Simulation summary

Within PBEsol, NaInS<sub>2</sub> (No. 166) is found to have a crystallographic density D<sub>x</sub> of 4.043 g/cc, a mean nearest-neighbour (NN) spacing of 2.694 Å, a unit-cell parameter a of 3.800 Å, a lattice parameter c of 19.89 Å and an average nearest-neighbor distance at the 6-coordinate In site of 2.634 Å. In experiments on it, a = 3.803, c = 19.89 Å (powder, X-ray diffraction).
wurtzite CdTe (P63mc) (started as Cmc21) was studied in PBE, where its crystallographic density D<sub>x</sub> equals 5.552 g/cc, its mean nearest-neighbour (NN) spacing equals 2.855 Å, its unit-cell parameter a equals 4.658 Å, its lattice parameter c equals 7.639 Å and its min. NN distance for Cd equals 2.855 Å. As measured, it has a density of 5.9 g/cm³ (wurtzite, 300 K) and a = 4.57, c = 7.47 Å (hexagonal).
Within PBEsol, CaZnHf<sub>2</sub>O<sub>6</sub> (No. 123) is found to have a crystallographic density D<sub>x</sub> of 6.993 g/cc, a mean nearest-neighbour (NN) spacing of 2.186 Å, a unit-cell parameter a of 4.047 Å, a lattice parameter c of 8.097 Å and an average nearest-neighbor distance at the 6-coordinate Hf site of 2.024 Å.
Within PBE, NbSiCSn (No. 156) is found to have a crystallographic density D<sub>x</sub> of 6.095 g/cc, a mean nearest-neighbour (NN) spacing of 2.224 Å, a unit-cell parameter a of 3.198 Å, a lattice parameter c of 15.49 Å and a mean first-shell distance ⟨R⟩ for the Nb site of 2.648 Å.
Within rev-vdW-DF2, Ag2ClI (Amm2) is found to have a crystallographic density D<sub>x</sub> of 6.514 g/cc, a mean nearest-neighbour (NN) spacing of 2.885 Å, a unit-cell parameter a of 4.059 Å, a unit cell dimension b of 3.922 Å, a lattice parameter c of 12.11 Å and a mean first-shell distance ⟨R⟩ for the Ag site of 3.050 Å.
BaPbTi<sub>2</sub>O<sub>6</sub> (No. 25) was studied in PBE, where its crystallographic density D<sub>x</sub> equals 6.416 g/cc, its mean nearest-neighbour (NN) spacing equals 2.025 Å, its unit-cell parameter a equals 3.908 Å, its unit cell dimension b equals 7.806 Å and its average nearest-neighbor distance at the 8-coordinate Ba site equals 2.779 Å.
Within rev-vdW-DF2, PbZnSe<sub>2</sub> (No. 156) is found to have a crystallographic density D<sub>x</sub> of 6.774 g/cc, a mean nearest-neighbour (NN) spacing of 2.640 Å, a unit-cell parameter a of 4.035 Å, a lattice parameter c of 14.97 Å and a mean first-shell distance ⟨R⟩ for the Zn site of 2.676 Å.
Within r²SCAN, wurtzite aluminium phosphide is found to have a crystallographic density D<sub>x</sub> of 2.348 g/cc, a mean nearest-neighbour (NN) spacing of 2.367 Å, a unit-cell parameter a of 3.862 Å, a lattice parameter c of 6.347 Å and a min. NN distance for Al of 2.367 Å. In the lab, AlP (cubic, F-43m) shows a density of 2.4 g/cm³ (300 K).
Fe<sub>4</sub>STe<sub>3</sub> (No. 99) was studied in PBE+D3(BJ), where its crystallographic density D<sub>x</sub> equals 6.831 g/cc, its mean nearest-neighbour (NN) spacing equals 2.395 Å, its unit-cell parameter a equals 3.615 Å, its lattice parameter c equals 11.87 Å and its min. NN distance for Fe equals 2.147 Å.
Within PBEsol, BaTaO<sub>3</sub> (No. 221) (-3% biaxial strain in the (001) plane) is found to have a crystallographic density D<sub>x</sub> of 9.332 g/cc, a mean nearest-neighbour (NN) spacing of 2.164 Å, a minimum first-shell coordination distance d<sub>min</sub> of Ta of 1.980 Å, a longest center-to-vertex distance in the Ta coordination polyhedron of 2.078 Å and a perpendicular strain ε<sub>⊥</sub> along the (001) normal of 1.780 %.
In<sub>4</sub>Al<sub>2</sub>P<sub>3</sub>Sb<sub>3</sub> (No. 8) was studied in PBEsol, where its crystallographic density D<sub>x</sub> equals 4.830 g/cc, its mean nearest-neighbour (NN) spacing equals 2.563 Å, its unit-cell parameter a equals 18.65 Å, its unit cell dimension b equals 4.309 Å, its lattice parameter c equals 8.538 Å and its cell angle beta (conventional cell) equals 103.2 degrees.
YVB<sub>4</sub> (No. 47) was studied in PBEsol, where its crystallographic density D<sub>x</sub> equals 5.245 g/cc, its mean nearest-neighbour (NN) spacing equals 1.974 Å, its unit-cell parameter a equals 3.106 Å, its unit cell dimension b equals 3.405 Å, its lattice parameter c equals 5.482 Å and its average nearest-neighbor distance at the 12-coordinate V site equals 2.433 Å.
hafnium orthosilicate (No. 69) was studied in PBE, where its crystallographic density D<sub>x</sub> equals 3.138 g/cc, its mean nearest-neighbour (NN) spacing equals 1.729 Å, its unit-cell parameter a equals 5.595 Å, its unit cell dimension b equals 13.58 Å, its lattice parameter c equals 15.07 Å and its average nearest-neighbor distance at the 4-coordinate Hf site equals 1.934 Å. In the lab, HfSiO4 (hafnon, zircon type, I41/amd) shows a density of 7 g/cm³.
L10 NiFe was studied in PBE, where its crystallographic density D<sub>x</sub> equals 8.362 g/cc, its mean nearest-neighbour (NN) spacing equals 2.519 Å, its unit-cell parameter a equals 2.519 Å, its lattice parameter c equals 3.585 Å and its min. NN distance for Ni equals 2.519 Å. In experiments on NiFe (P4/mmm), a = 2.533, c = 3.582 Å (tetrataenite, tetraauricupride type, primitive tetragonal cell, Z=1). In experiments on NiFe (tetrataenite, P4/mmm), the density is 8.275 g/cm³ (calculated from cell).
Within PBEsol, LaZnGa (No. 187) is found to have a crystallographic density D<sub>x</sub> of 6.803 g/cc, a mean nearest-neighbour (NN) spacing of 2.799 Å, a unit-cell parameter a of 4.481 Å, a lattice parameter c of 3.847 Å and an average nearest-neighbor distance at the 3-coordinate Zn site of 2.587 Å.
MnSbO<sub>3</sub> (No. 99) was studied in rev-vdW-DF2, where its crystallographic density D<sub>x</sub> equals 6.057 g/cc, its mean nearest-neighbour (NN) spacing equals 1.986 Å, its unit-cell parameter a equals 3.648 Å, its lattice parameter c equals 4.628 Å and its average nearest-neighbor distance at the 5-coordinate Mn site equals 1.921 Å.
Ta4CoNi3Si4 (Pm) was studied in PBE, where its crystallographic density D<sub>x</sub> equals 10.99 g/cc, its mean nearest-neighbour (NN) spacing equals 2.407 Å, its unit-cell parameter a equals 6.219 Å, its unit cell dimension b equals 3.680 Å, its lattice parameter c equals 7.074 Å and its cell angle beta (conventional cell) equals 90.27 degrees.
Al<sub>2</sub>PAs (No. 156) was studied in LDA, where its crystallographic density D<sub>x</sub> equals 3.138 g/cc, its mean nearest-neighbour (NN) spacing equals 2.381 Å, its unit-cell parameter a equals 3.910 Å, its lattice parameter c equals 19.16 Å and its average nearest-neighbor distance at the 4-coordinate Al site equals 2.395 Å.
Within PBEsol, MgHg (No. 166) is found to have a crystallographic density D<sub>x</sub> of 8.685 g/cc, a mean nearest-neighbour (NN) spacing of 2.956 Å, a unit-cell parameter a of 3.323 Å and an average nearest-neighbor distance at the 12-coordinate Hg site of 3.139 Å.
HfZr<sub>3</sub>S<sub>8</sub> (No. 65) was studied in PBEsol, where its crystallographic density D<sub>x</sub> equals 5.042 g/cc, its mean nearest-neighbour (NN) spacing equals 2.618 Å, its unit-cell parameter a equals 8.072 Å, its unit cell dimension b equals 12.46 Å, its lattice parameter c equals 4.641 Å and its average nearest-neighbor distance at the 4-coordinate S site equals 2.677 Å.
Cd<sub>3</sub>ZnO<sub>4</sub> (No. 215) was studied in PBE, where its crystallographic density D<sub>x</sub> equals 6.138 g/cc, its mean nearest-neighbour (NN) spacing equals 2.096 Å, its unit-cell parameter a equals 5.016 Å and its average nearest-neighbor distance at the 4-coordinate O site equals 2.176 Å.
rock-salt strontium telluride (No. 225) (-1.5% biaxial strain in the (001) plane) was studied in PBEsol, where its crystallographic density D<sub>x</sub> equals 5.074 g/cc, its mean nearest-neighbour (NN) spacing equals 3.258 Å, its minimum first-shell coordination distance d<sub>min</sub> of Sr equals 3.258 Å, its longest center-to-vertex distance in the Sr coordination polyhedron equals 3.319 Å and its perpendicular strain ε<sub>⊥</sub> along the (001) normal equals 0.361 %. Experimentally, unstrained SrTe (rock-salt, Fm-3m) has a density of 4.83 g/cm³.
MgO (F-43m) was studied in PBEsol, where its crystallographic density D<sub>x</sub> equals 2.801 g/cc, its mean nearest-neighbour (NN) spacing equals 1.980 Å, its unit-cell parameter a equals 4.572 Å and its min. NN distance for Mg equals 1.980 Å. In the lab, MgO (Fm-3m) shows a density of 3.58 g/cm³ (Irtran 5).
Within PBE, CoPtCuNi (No. 99) is found to have a crystallographic density D<sub>x</sub> of 12.51 g/cc, a mean nearest-neighbour (NN) spacing of 2.545 Å, a unit-cell parameter a of 2.657 Å, a lattice parameter c of 7.072 Å and an average nearest-neighbor distance at the 12-coordinate Cu site of 2.569 Å.
Nb<sub>3</sub>VC<sub>2</sub>N<sub>2</sub> (No. 160) was studied in r²SCAN, where its crystallographic density D<sub>x</sub> equals 7.556 g/cc, its mean nearest-neighbour (NN) spacing equals 2.170 Å, its unit-cell parameter a equals 3.097 Å, its lattice parameter c equals 30.29 Å and its average nearest-neighbor distance at the 6-coordinate Nb site equals 2.208 Å.
GaAl<sub>2</sub>P<sub>2</sub>Sb (No. 156) was studied in PBEsol, where its crystallographic density D<sub>x</sub> equals 3.683 g/cc, its mean nearest-neighbour (NN) spacing equals 2.410 Å, its unit-cell parameter a equals 4.016 Å, its lattice parameter c equals 9.923 Å and its average nearest-neighbor distance at the 4-coordinate Sb site equals 2.590 Å.
half-Heusler MgCuSb (-1.5% biaxial strain in the (001) plane) was studied in PBEsol, where its crystallographic density D<sub>x</sub> equals 6.038 g/cc, its mean nearest-neighbour (NN) spacing equals 2.656 Å, its minimum first-shell coordination distance d<sub>min</sub> of Mg equals 2.656 Å, its longest center-to-vertex distance in the Mg coordination polyhedron equals 2.656 Å and its perpendicular strain ε<sub>⊥</sub> along the (001) normal equals 1.353 %.
Within PBEsol, fcc tantalum metal is found to have a crystallographic density D<sub>x</sub> of 16.54 g/cc, a mean nearest-neighbour (NN) spacing of 2.951 Å, a unit-cell parameter a of 4.173 Å and an average nearest-neighbor distance at the 12-coordinate Ta site of 2.951 Å. Experiment gives Ta (cubic, Im-3m) a density of 16.4 g/cm³.
Within r²SCAN, lead scandium niobate (No. 25) is found to have a crystallographic density D<sub>x</sub> of 7.727 g/cc, a mean nearest-neighbour (NN) spacing of 2.040 Å, a unit-cell parameter a of 4.017 Å, a unit cell dimension b of 8.087 Å, a lattice parameter c of 4.289 Å and an average nearest-neighbor distance at the 5-coordinate Sc site of 2.074 Å.
Within PBE, Sc<sub>2</sub>CO (No. 187) is found to have a crystallographic density D<sub>x</sub> of 3.463 g/cc, a mean nearest-neighbour (NN) spacing of 2.198 Å, a unit-cell parameter a of 3.807 Å, a lattice parameter c of 4.507 Å and an average nearest-neighbor distance at the 4-coordinate Sc site of 2.212 Å.
RhCoAl<sub>2</sub> (No. 12) was studied in PBEsol (remark: not the ground state), where its crystallographic density D<sub>x</sub> equals 6.948 g/cc, its mean nearest-neighbour (NN) spacing equals 2.493 Å, its unit-cell parameter a equals 7.984 Å, its unit cell dimension b equals 2.791 Å, its lattice parameter c equals 4.738 Å and its cell angle beta (conventional cell) equals 102.3 degrees.
monoclinic digallium triselenide was studied in LDA, where its crystallographic density D<sub>x</sub> equals 5.295 g/cc, its mean nearest-neighbour (NN) spacing equals 2.368 Å, its unit-cell parameter a equals 11.45 Å, its unit cell dimension b equals 6.596 Å, its lattice parameter c equals 7.272 Å and its cell angle beta (conventional cell) equals 120.7 degrees. Experiment gives it a = 6.66 Å (diffraction structure determination, on the paper's own axes).